DFT results

Crystal, Space group, System, Method, Remark, Result, expt.
HgCr2S4, Fd-3m, -, DFT-PBE, -, largest local magnetic moment (spin contribution) 2.738 Bohr magnetons, "ordered moment 2.7 μB (for Cr, give or take 0.1, at 1.5 K, by neutron diffraction, on a powder)"
shandite-type Co3Sn2S2, -, -, PBE+rVV10L+U, -, largest local magnetic moment (spin contribution) 1.164 Bohr magnetons, "ordered moment 0.3 μB (rhombohedral shandite, for Co, earlier transport measurements as cited)"
KCr8O13, R-3, -, PBE+U, -, largest local magnetic moment (spin contribution) 2.900 Bohr magnetons, -
orthorhombic Na2MnP2O7, "Imma, No. 74", -, PBE+U, -, largest local magnetic moment (spin contribution) 4.620 Bohr magnetons, -
monoclinic CaFe2Mn2O8, "C2/m, No. 12", -, DFT-r2SCAN, -, largest local magnetic moment (spin contribution) 4.060 Bohr magnetons, -
hexagonal Hf3V2Ga3, "P6_3/mcm, No. 193", -, DFT-PBE, -, largest local magnetic moment (spin contribution) 0.030 Bohr magnetons, -
monoclinic Na5Ni9O16, "P2/m, No. 10", -, PBE+U, -, largest local magnetic moment (spin contribution) 1.760 Bohr magnetons, -
monoclinic CrI2, "P2_1, No. 4", -, vdW-DF-C09, -, largest local magnetic moment (spin contribution) 3.731 Bohr magnetons, "CrI2 (Cmc21): ordered moment 2.95 μB (for Cr, 8 K, time-of-flight neutron powder diffraction)"
monoclinic KLiMn3O6, "C2, No. 5", -, HSEsol, "doubtful: the run may have ended in a false, metastable or unconverged electronic or spin state", largest local magnetic moment (spin contribution) 3.722 Bohr magnetons, -
rhombohedral Mg4MnO5, "R-3m, No. 166", "ε_[0001] = +1.6%, uniaxial", MS2, -, largest local magnetic moment (spin contribution) 4.484 Bohr magnetons, -
tetragonal MnSe, "I-4m2, No. 119", -, DFT-PBE, -, largest local magnetic moment (spin contribution) 4.018 Bohr magnetons, -
orthorhombic Rb4MnFe3F12, "Cmmm, No. 65", -, DFT-r2SCAN, -, largest local magnetic moment (spin contribution) 4.640 Bohr magnetons, -
rhombohedral CsMnCl3, "R-3m, No. 166", "ε_[1-100] = -3%, uniaxial", DFT-PBEsol, not the ground state, largest local magnetic moment (spin contribution) 4.419 Bohr magnetons; E_strain 2.659 meV/atom; σ_uniaxial (tensile > 0) -0.991 GPa, -
tetragonal MnFe2Al, "I4/mmm, No. 139", biaxially strained by +2% in the (100) plane, DFT-PBEsol, -, largest local magnetic moment (spin contribution) 2.225 Bohr magnetons; E_strain 12.78 meV/atom; mean in-plane stress σ_∥ (positive = tensile) 9.045 GPa, -
VBr3, -, "sheet, +1.5% biaxial strain in its plane", LAK, "doubtful: the run may have ended in a false, metastable or unconverged electronic or spin state", largest local magnetic moment (spin contribution) 1.999 Bohr magnetons, -
lithiophilite (LiMnPO4), -, -, DFT-PBE, not the ground state, largest local magnetic moment (spin contribution) 5.059 Bohr magnetons, ordered moment 4.29 μB (for Mn)